Calculated properties

Compound & Symmetry & Case & experiment & Theory & Volume [Å³ per atom] \\
\hline
ordered Cd$_{0.5}$Hg$_{0.25}$Zn$_{0.25}$S & P3m1, no. 156 & (0001)-plane biaxial strain: +0.8% & - & PBE+D3(BJ) & 24 \\
Ge5Sn & I-4m2 & +0.75% uniaxial strain along [001] & - & LDA & 25 \\
Ru$_4$IrNi$_3$ intermetallic & Fmm2, no. 42 & (010)-plane biaxial strain: -1% & - & PBEsol & 12 \\
Y$_3$Sc$_2$AlN$_6$ (yttrium scandium aluminum nitride) & P3m1, no. 156 & (0001)-plane biaxial strain: -2% & - & MACE-MPA-0 (machine-learned potential) & 12 \\
Ti$_4$Co$_5$Ni intermetallic & P4/mmm, no. 123 & uniaxial [100] strain of +2.4% & - & EAM (force field) & 14 \\
VNi$_3$Si$_4$ (vanadium nickel silicide) & Pm, no. 6 & - & - & MACE-MPA-0 (machine-learned potential) & 13 \\
α-cristobalite SiO$_2$ & P4$_1$2$_1$2, no. 92 & - & volume 14.35 Å³/atom (diffraction) & LDA & 14 \\
4H-SiC & P63mc & at 5 GPa & SiC (24-layer polytype, R3m) at ambient pressure: volume 10.37 Å³/atom (diffraction) & PBE+D3(BJ) & 10 \\